Calculated properties

GGA-PBEsol predicts that Cu1 Ta1 Ti1 [P4/nmm] (at a pressure of 3 GPa) has a lowest optical phonon at the zone centre (negative if imaginary) of 102.0 cm⁻¹.

GGA-PBEsol predicts that baddeleyite-type NbNO [P21/c] has a highest zone-centre vibration of the computed cell of 794.0 cm⁻¹.

DFT-LDA gives C1 Ge8 Si1 [R3m] a density of states within about 0.2 eV of the Fermi level of 0.071 states/eV per atom.

DFT-LDA predicts that Ca1 Ga3 [Pm-3m] has a volume of 18.5 Å³/atom.

GGA-PBEsol gives Al1 In5 Sb6 [P3m1] a lowest optical phonon at the zone centre (negative if imaginary) of 22.22 cm⁻¹, a mean lattice thermal conductivity at 300 K of 8.014 W/(m K), a lattice thermal conductivity across the c axis at 300 K of 8.993 W/(m K) and a mean lattice thermal conductivity at 300 K with a single isotope of each element of 8.050 W/(m K).

HSE06 hybrid DFT gives Au2 La1 Si2 [Fmmm] a volume of 19.5 Å³/atom. When Au2 La1 Si2 (I4/mmm) is measured, the volume is 19.15 Å³/atom (diffraction).

BLYP gives N1 Se1 Ta1 [C2/m] a calculated smallest direct gap of 0.928 eV.

PET-OMat-S (machine-learned potential) gives Sc2TiNbGe2 [P-4m2] (remark: without LO-TO splitting) a top optical phonon of 291 cm-1.